Computed values

optB88-vdW gives In1 Sb3 Se1 Te5 (Pm) (remark: doubtful: it includes the strain energy of another functional's geometry) a formation energy of -0.17 eV/atom.

PET-OMAD-S (machine-learned potential) gives As1 Ga1 In1 P1 (Cm) a formation energy of -0.24 eV/atom.

RPBE gives orthorhombic yttrium chromite (remark: not the ground state; doubtful: it includes the strain energy of another functional's geometry) a formation energy of -2.72 eV/atom.

PET-OMAD-S (machine-learned potential) gives C2 Ge1 Si2 Sn1 (P3m1) a formation energy of 0.36 eV/atom.

When Si3N4 (P63/m) is measured, the formation enthalpy is -828 kJ/mol (powder, 298.15 K, fluorine combustion calorimetry). r2SCAN meta-GGA predicts that β-silicon nitride (remark: doubtful: it includes the strain energy of another functional's geometry) has a formation energy of -1.33 eV/atom.

r²SCAN+rVV10 gives Ga2 In2 Se3 Te1 (Pm) (remark: doubtful: it includes the strain energy of another functional's geometry) a formation energy of -0.57 eV/atom.

r2SCAN meta-GGA gives aluminum indium gallium antimonide (Al3InGa2Sb6) (P1) a formation energy of -0.23 eV/atom.

PBE+D3(BJ) gives Ga5 In3 S4 Se2 Te2 (P3m1) a formation energy of -0.47 eV/atom.

BLYP predicts that zirconium platinum silicide (ZrPtSi2) (Pmn21) (remark: doubtful: it includes the strain energy of another functional's geometry) has a formation energy of -0.44 eV/atom.

MACE-MPA-0 (machine-learned potential) predicts that Y2InN3 (Pmmm) has a formation energy of -1.05 eV/atom.

RPBE+D3 predicts that CdMg3O4 (Amm2) (remark: doubtful: it includes the strain energy of another functional's geometry) has a formation energy of -2.11 eV/atom.

GGA-PBEsol predicts that PtAg3 intermetallic (Pm-3m) has a formation energy of 0.01 eV/atom.

GGA-PBEsol predicts that SnGe2O6 (C2/c) has a formation energy of -1.69 eV/atom.

DFT-LDA gives ordered AlP0.5As0.5 (R3m) (remark: doubtful: it includes the strain energy of another functional's geometry) a formation energy of -0.53 eV/atom.

Measurements on ZnAl2O4 (Fd-3m) find a formation enthalpy of -2067 kJ/mol (cubic). r²SCAN+D3(BJ)-ATM gives zinc aluminate spinel (Fd-3m) a formation energy of -2.92 eV/atom.

PBE+D3 gives magnesium zinc cadmium oxide (MgZnCd4O6) (Cm) (remark: doubtful: the cell isn't fully relaxed) a formation energy of -1.36 eV/atom.